Computed values

PBEsol run on Y₂Cu₂O₅ [P4₂/m, #84] finished: ΔEf = -2.25 eV/atom; vs observed: Y2Cu2O5 (Pna21): formation enthalpy -2210 kJ/mol (powder, 298.15 K)
PBEsol run on In₅GeS₄ [I4/m, #87] finished: ΔEf = -0.40 eV/atom
PET-OMat-S (machine-learned potential) run on MnWP2 [P63/mmc] finished: ΔEf = -0.49 eV/atom
SevenNet-0 (machine-learned potential) run on Mg3Pt2Al4 [C2/m] finished: ΔEf = -0.62 eV/atom
vdW-DF-cx run on CdHfN₂ [I4₁/amd, #141] (remark: doubtful: it includes the strain energy of another functional's geometry) finished: ΔEf = -1.09 eV/atom
PET-MAD-S 1.6 (machine-learned potential) run on Cs6H4ClF [C2/m] finished: ΔEf = -1.00 eV/atom
SCAN+rVV10 run on Al2B2PAs3 [Cm] (remark: doubtful: it includes the strain energy of another functional's geometry) finished: ΔEf = -0.16 eV/atom
MACE-MPA-0 (machine-learned potential) run on Ag2InSn [P21/m] (remark: doubtful: it relaxed to a cell whose proportions differ from the given one's by over 8%) finished: ΔEf = 0.01 eV/atom
PET-OMat-S (machine-learned potential) run on YCr₃Ni₂ [P6/mmm, #191] finished: ΔEf = 0.07 eV/atom
rev-vdW-DF2 run on Mo₂TiSe₃Te₃ [Cm, #8] finished: ΔEf = -0.57 eV/atom
PBEsol run on Hf₂Ir₃CuSi₄ [P4̄m2, #115] finished: ΔEf = -0.76 eV/atom
MS2 run on HfTi₂Se₆ [C2/m, #12] (remark: doubtful: it includes the strain energy of another functional's geometry) finished: ΔEf = -0.97 eV/atom
OFR2 run on CsNa2As [Fm-3m] finished: ΔEf = -0.35 eV/atom
PET-MAD-S 1.6+D3(BJ) (machine-learned potential) run on C₆H₂Cl₄ [P2₁/c, #14] (remark: doubtful: it relaxed to a cell whose proportions differ from the given one's by over 8%) finished: ΔEf = -0.14 eV/atom
MACE-MPA-0 (machine-learned potential) run on Ba₂AgCd₄Al₃ [P4̄m2, #115] finished: ΔEf = -0.20 eV/atom
SOGGA11 run on Sc₆ZrTi [Pmm2, #25] (remark: doubtful: it includes the strain energy of another functional's geometry) finished: ΔEf = 0.05 eV/atom
r²SCAN run on Rb₂Au₂SeS₅ [C2, #5] finished: ΔEf = -0.56 eV/atom
LDA run on CdAlPS [R3m, #160] finished: ΔEf = -0.67 eV/atom
r²SCAN run on Co2MnNi6 [C2/m] finished: ΔEf = -0.05 eV/atom
r²SCAN run on SrHF [P4/nmm] finished: ΔEf = -2.45 eV/atom
r²SCAN run on SrB₆ [Pm3̄m, #221] finished: ΔEf = -0.53 eV/atom; vs observed: formation enthalpy -50.4 kcal/mol, or -0.312 eV/atom (298 K)
PBEsol run on MnPt₂Sb [Fm3̄m, #225] finished: ΔEf = -0.17 eV/atom
SevenNet-0 (machine-learned potential) run on CdGa4P4Se [Cm] finished: ΔEf = -0.43 eV/atom
PBEsol run on Pt₂PbSi₂ [P6₃/mmc, #194] finished: ΔEf = -0.45 eV/atom